First-principles data

We ran PBE+D3(BJ) on Al₂NP (space group P6̄m2) and found that its V/N is 19.2 Å³ per atom.

When K₄Sb₃ (space group Cmcm) is calculated with GGA-PBEsol, the V/N is 39.2 Å³ per atom.

We ran MACE-MPA-0+D3(BJ) (machine-learned potential) on ordered MoSe₀.₂₅S₁.₇₅ (space group Cm) and found that its V/N is 18.0 Å³ per atom.

We ran r²SCAN on HfReSi (space group P-62m) and found that its V/N is 15.7 Å³ per atom.

When Cs₂SnBr₃I₃ (space group Fmm2) (biaxially strained by +2.4% in the (100) plane) is calculated with GGA-PBE, the V/N is 45.4 Å³ per atom.

When ZrReS₂Te₂ (space group P6̄m2) is calculated with rev-vdW-DF2, the V/N is 22.7 Å³ per atom.

When WGeSi (space group I4mm) is calculated with GGA-PBEsol, the V/N is 14.1 Å³ per atom.

When RuPdNiSi₆ (space group P3m1) is calculated with MACE-MPA-0 (machine-learned potential), the V/N is 15.0 Å³ per atom.

We ran GGA-PBEsol on SrC₂N₂S₂ (space group C2/c) and found that its V/N is 18.6 Å³ per atom. In the lab, it shows a volume of 19.12 Å³/atom (diffraction).

We ran GGA-PBE on HfZr4S10 (space group R-3m) and found that its V/N is 20.4 Å³ per atom.

When ScZnAlC₂ (space group P4̄m2) (3 GPa) is calculated with GGA-PBE, the V/N is 13.3 Å³ per atom.

We ran CHGNet 0.3.0 (machine-learned potential) on Pb₂ScBiO₆ (space group P4/mmm) (1.5 GPa) and found that its V/N is 14.7 Å³ per atom.

We ran GGA-PBEsol on FeB-type hafnium monosilicide (space group Pnma) (biaxially strained by +2.4% in the (100) plane) and found that its V/N is 17.3 Å³ per atom. In the lab, unstrained HfSi (Pnma) shows a volume of 16.97 Å³/atom (diffraction).

We ran GGA-PBE on SnGe₂Te₃ (space group P3m1) and found that its V/N is 29.7 Å³ per atom.

We ran r²SCAN on TlO4F (space group F-43m) and found that its V/N is 16.0 Å³ per atom.

When Hf3ZrO8 (space group P-42m) is calculated with DFT-LDA, the V/N is 10.6 Å³ per atom.

When ordered Ga₀.₆Al₀.₄P (space group R3m) is calculated with GFN1-xTB (tight binding), the V/N is 22.0 Å³ per atom.

We ran GGA-PBEsol on FeSb₂S₄ (space group Pnma) (3 GPa) (remark: doubtful) and found that its V/N is 18.1 Å³ per atom. Experiment gives FeSb2S4 (Pnma) at ambient pressure a volume of 21.77 Å³/atom (diffraction).

We ran GGA-PBEsol on BaHgF₂Cl₂ (space group R3̄m) and found that its V/N is 25.1 Å³ per atom.

When D022 titanium trialuminide (space group I4/mmm) (-2.4% [110] uniaxial strain) is calculated with DFT-LDA, the V/N is 14.9 Å³ per atom.

We ran MACE-MPA-0 (machine-learned potential) on ordered In₀.₅Ga₀.₅P (space group Pmn2₁) (biaxially strained by -0.75% in the (001) plane) and found that its V/N is 23.6 Å³ per atom.

We ran SCAN on FeCoZnSi (space group F4̄3m) (6 GPa) and found that its V/N is 11.3 Å³ per atom.

When dolomite-type BaB₂TiO₆ (space group R3̄) is calculated with WC, the V/N is 11.9 Å³ per atom. Experimentally, BaB2TiO6 (R-3) has a volume of 11.92 Å³/atom (diffraction).

We ran AM05 on Ca₃LaTa₃O₁₂ (space group R3m) and found that its V/N is 12.6 Å³ per atom.